Computed values

MACE-MPA-0 (machine-learned potential) predicts that a sheet of Zr2Sn2S4Te3Se has a formation energy of -0.76 eV/atom.
LDA predicts that a 2D slab of GeBi2Te4 in R3m, no. 160 (thickness of 2 layers) (remark: doubtful) has a work function of 4.43 eV.
PBEsol predicts that In3GaSb4 in Amm2 has a volume of 33.1 Å³/atom.
PBEsol predicts that CaFeSi2O6 in C2/c, no. 15 has a largest spin moment on one atom of 3.588 μB.
PBEsol predicts that TiNiGe2(100) surface in Pmn2_1, no. 31 (film thickness 5.8 Å) has a surface energy of 1.32 J/m2.
PBEsol+D3(BJ) gives a neutral vacancy on the Al sublattice in GaAlO3 in R32, no. 155 (40-atom supercell, referenced to the pure elements) (remark: doubtful: it includes the strain energy of another functional's geometry) a formation energy of 12.58 eV.
PBEsol gives Ga4As2BrCl in Pm, no. 6 a mean electron effective mass of 0.42 m_e.
WC predicts that L11 CoPt has a density of states within about 0.4 eV of the Fermi level of 1.121 states/eV per atom, a spin polarisation near the Fermi level of -60.27 % and a largest spin moment on one atom of 1.890 μB. Experiment gives CoPt (P4/mmm) an ordered moment of 1.7 μB (powder, for Co, neutron diffraction).
PBEsol predicts that a sheet of Ge2SSe3 has a density of states within about 0.4 eV of the Fermi level of 0.264 states/eV per atom.
PBEsol predicts that In(10-10) surface in P6_3/mmc, no. 194 (film thickness 5.7 Å) has a density of states within about 0.2 eV of the Fermi level of 0.490 states/eV per atom.
LDA predicts that a neutral Te vacancy in WMoSe3Te in P3m1 (24-atom cell) has a calculated gap between filled and empty levels of 0.154 eV.
PBEsol gives SnGe2SeTe2(010) surface in Cm, no. 8 (film thickness 6.3 Å) a surface energy of 0.42 J/m2.